## AlScMgO₄ (#10), temperature: 300
Boltzmann equation in r2SCAN results
Tr(κL)/3 (r2SCAN, T = 300 K): 13.92 W m-1 K-1
r2SCAN BTE phonon thermal conductivity κph in the direction of poorest heat conduction at room temperature: 10.57 W m-1 K-1
κph anisotropy ratio (max/min, 300 K, r2SCAN-BTE): 1.64
r2SCAN BTE mode-averaged phonon linewidth normalized by frequency at room temperature: 2.11 %
proportion of κL due to wave-like phonon tunnelling at room temperature (Boltzmann equation, r2SCAN): 5.20 %
experiment: AlScMgO4 (R-3m): thermal conductivity = 6.2 W/(m K) (295 K, dc heated bar)